Simulation summary

Within DFT-PBEsol, monoclinic K3RbTa4O12 (potassium rubidium tantalum oxide) [C2] is found to have an energy of mixing from RbTaO3 and KTaO3 in the C2/m structure of -0.424 meV/atom.
Ag substituting for Mg (next to 1 S and 3 Se) in Mg2Cd4S5Se [P3m1] (1 in 6) was studied in DFT-PBE, where its lattice constant a equals 4.168 Å, its lattice constant c equals 20.52 Å, its mean distance from the doped site to its 4 nearest neighbours equals 2.595 Å and its change in volume per atom equals 0.168 %.
monoclinic Cd4SnSiO8 [P2/m] was studied in SevenNet-l3i5 (machine-learned potential), where its volume equals 12.3 Å³ per atom.
When bulk SnO2 (rutile, P42/mnm) is measured, the band gap is 3.8 eV (powder, UV-vis-NIR diffuse reflectance). Within HSE06@PBE, the (110) surface of rutile SnO2 [P42/mnm] (6.8 Å film) is found to have a calculated band gap of 2.64 eV.
Experiment gives undoped InS (orthorhombic, Pnnm) a band gap of 1.9 eV. Within HSE06@PBE, a neutral sulfur self-interstitial in hexagonal InS (indium sulfide) [P-6m2] (32-atom host supercell) is found to have a calculated widest gap near the Fermi level of 1.422 eV and a calculated gap between filled and empty levels of 1.422 eV.
Within PET-MAD-S 1.6 (machine-learned potential), the (110) surface of zinc-blende CdS [F-43m] (8.2 Å film) is found to have a surface energy of 0.45 J/m².
Within DFT-r2SCAN, a neutral nitrogen self-interstitial in orthorhombic NaH2N (relative to the pure elements, supercell of 32 atoms) is found to have a defect formation energy of 1.56 eV.
Within PBE+D3(BJ), a two-dimensional structure of monoclinic TaWTe4 (tantalum tungsten telluride) [Cm] (2L) is found to have a work function of 4.89 eV.
Within optB88-vdW, a two-dimensional structure of tetragonal Ca2FeO3Cl [P4/nmm] (2L) is found to have a density of states within about 0.2 eV of the Fermi level of 0.366 states/eV per atom, a spin polarisation near the Fermi level of -70.95 % and a largest spin moment on one atom of 3.460 μB.
The (010) surface of TiTaSi4 [Amm2] (3.5 Å film) was studied in DFT-PBEsol, where its work function equals 4.71 eV.
Within DFT-r2SCAN, tetragonal intermetallic Cr2In(110) surface [I4/mmm] (10.6 Å thick film) is found to have a work function of 4.66 eV.
Antimony substituting for selenium (next to 3 Nb) in trigonal NbWS2Se2 [P3m1] (Sb doping level: 25%) was studied in PBE+D3(BJ), where its lattice constant a equals 3.248 Å, its lattice constant c equals 12.73 Å, its mean distance from the doped site to its 3 nearest neighbours equals 2.997 Å and its change in volume per atom equals 1.061 %.